First-principles data

According to r2SCAN, hexagonal TaCsSe3 in P63mc has a volume of 32 Å³/atom.
According to r²SCAN+U, double perovskite WNiCa2O6 has a density of 6.05 g/cm³ and an energy above competing phases of -7 meV/atom.
According to DD-r²SCANH, MgSO4·5H2O in P-1 has a calculated band gap of 10.4 eV.
At the PBE level, tetragonal PaNTe in P4/nmm shows a density of 9.02 g/cm³ and a cohesive energy of 6.43 eV/atom.
At the PBE level, monoclinic VBrCl2 in C2/m shows a magnetic moment of 0.5 μB/atom.
At the HSE06 level, rhombohedral LiScC2O6 in R-3 shows a static dielectric constant of 12.
At the r²SCAN+U level, cubic CoTlF6 in Fm-3m shows a calculated band gap of 2.1 eV.
At the r2SCAN level, hexagonal GaWV4C4 in P-6m2 shows a formation energy of -0.5 eV/atom.
At the r2SCAN level, NiPdH in P4/mmm shows a largest atomic moment of 0.66 μB, a magnetisation of 0.29 T, a size of the spin polarisation at Fermi level of 74 % and a lead of parallel spins over the best other order of 4 meV per magnetic atom.
At the PBEsol, at 300 K with vibrations level, Zr4Rh4Si7 in I4/mmm shows a volume at 300 K with vibrations by PBEsol of 15.34 Å³ per atom.
At the PBE level, KCuHfSe3 in Cmcm shows a calculated band gap of 0.4 eV. When KCuHfSe3 (P21/m) is measured, the band gap is 1.3 eV (powder, diffuse reflectance).
According to r2SCAN, tetragonal Ga7CoNp in P4mm has a volume of 18 Å³/atom.
At the r2SCAN level, tetragonal Sc2PaCe3 in I41/amd shows a volume of 26 Å³/atom.
According to PBE, orthorhombic Ta3CuS6 in Cmc21 (spin-unpolarized) has a density of 6.90 g/cm³, a cohesive energy of 5.63 eV/atom and a states at Fermi level of 0.46 per eV per atom.
According to PBE, monoclinic Ag2Te in P21/m has a formation energy of 0.1 eV/atom. Experiment gives Ag2Te (monoclinic, P21/c) a formation enthalpy of -0.124 eV/atom (298 K).
According to PBEsol, orthorhombic CuF2 in Pna21 has a width W of the frontier d bands of 2.59 eV, a strongest hopping in the frontier d bands of 0.308 eV, a dimensions in which the strong hoppings join the ions of 3 and a spread of the frontier d orbitals' levels of 1.20 eV.